Simulation summary

We ran PET-MAD-S 1.6+D3(BJ) (machine-learned potential) on trigonal Cd4Hg2S5Te (P3m1, trigonal) (remark: without LO-TO splitting) and found that its ω_max(Γ) is 297 cm^-1.
When orthorhombic YScCoNi (Pmc21, orthorhombic) is calculated with GGA-PBE, the electronic DOS in a window of about ±0.2 eV centered on the Fermi energy is 0.865 states/eV per atom.
We ran GGA-PBE on orthorhombic PtPdSi2 (Pmc21, orthorhombic) (ε_biax = -3% in the (001) plane) and found that its average volume per atom is 14.9 Å3/atom.
We ran HSE06+D3(BJ) on triclinic GeSiS2Se2 (P1, triclinic) (P1-ordered, unlike-pair fraction 67%) (remark: doubtful: it includes the strain energy of another functional's geometry) and found that its configurational energy relative to the ordered C2 structure containing 67% unlike pairs is 0.680 meV atom⁻¹.
When tetragonal PtCoNi2Si8 (P4mm, tetragonal) is calculated with PET-OMat-S (machine-learned potential), the average volume per atom is 13.9 Å3/atom.
When Tl2BiAsSnS6 (P3) is calculated with MACE-MPA-0 (machine-learned potential), the G_Hill is 10.18 GPa, the modulus of elasticity (Hill average) is 26.71 GPa, the single-crystal elastic constant C11 is 51.79 GPa, the single-crystal elastic constant C12 is 22.22 GPa, the single-crystal elastic constant C13 is 11.99 GPa and the single-crystal elastic constant C33 is 29.35 GPa.
When monoclinic ordered Cd0.75Zn0.25Te (Cm, monoclinic) (ε_biax = -1.5% in the (001) plane) is calculated with LDA, the m_h* (harmonic average over directions) is 0.186 m0, the ΔE vs. the undeformed cell is 2.735 meV atom⁻¹ and the average of the two in-plane principal stresses (tension taken as positive) is -0.926 GPa.
When cubic ZrCd3 (Pm-3m, cubic) is calculated with PET-OMat-S (machine-learned potential), the average volume per atom is 21.7 Å3/atom. When ZrCd3 (P4/mmm) is measured, the volume is 20.99 Å³/atom (diffraction).